Calculated properties

Crystal  Symmetry  measured  Method  Average volume per atom [Å^3/atom]
CuAu-ordered Ga0.5Al0.5As  -  -  GFN1-xTB (tight binding)  22.8
ordered Al0.25In0.75N  P-43m, No. 215  -  GFN1-xTB (tight binding)  16.0
A15 V3Au  Pm-3n  V3Au (Pm-3m): volume = 15.57 Å³/atom (diffraction)  r²SCAN  14.2
rock-salt LaS  Fm-3m  volume = 25.08 Å³/atom (diffraction)  rev-vdW-DF2  25.0
rock-salt ScBi  Fm-3m  -  LDA  25.3
AlB2-type LuB2  P6/mmm, No. 191  volume = 11.26 Å³/atom (diffraction)  r²SCAN  11.1
CoPtIrAl3  P4mm  -  GGA-PBE  13.4
2H-SiC  -  volume = 10.34 Å³/atom (diffraction)  Tersoff (force field)  9.8